Cu₇AgO₄ [C2/m], (001) in-plane biaxial strain of +3%
functional: PBEsol
length of lattice vector a: 6.541 angstrom
unit-cell parameter b: 5.927 angstrom
c-axis length: 8.282 angstrom
volumetric mass density: 6.448 g cm⁻³
average nearest-neighbor distance ⟨dNN⟩: 1.857 angstrom
min. O–1NN distance: 1.817 angstrom

AlBa₂SbO₆ [P4/mmm]
functional: MACE-MPA-0 (machine-learned potential)
bulk modulus B: 133 GPa

GeSi₂O₆ [C2]
functional: r²SCAN
volume: 12.9 Å³ per atom

Cu [Fm-3m]
functional: PBE
volume: 12.1 Å³ per atom
lab value: volume = 11.81 Å³/atom (diffraction)

TiZrHf₂Ba₄O₁₂ [I4mm], -1% uniaxial deformation along [100]
functional: PBE
c-axis length: 8.376 angstrom
volumetric mass density: 7.115 g cm⁻³
average nearest-neighbor distance ⟨dNN⟩: 2.213 angstrom
min. Ti–1NN distance: 1.915 angstrom
distance from titanium to the furthest atom in its first coordination sphere: 2.149 angstrom
strain averaged over the two transverse directions: 0.263 %

VBiS₂Se₂ [P3m1]
functional: PBE+D3(BJ)
ΔHf: -0.31 eV atom⁻¹

Sc2InAlO6 [R3], +2% biaxial strain in the (0001) plane
functional: PBE
average electron effective mass: 0.45 m_e

AlCo₂IrTi₂ [Amm2], (100) in-plane biaxial strain of +0.75%
functional: PET-OMat-S (machine-learned potential)
volume: 13.6 Å³ per atom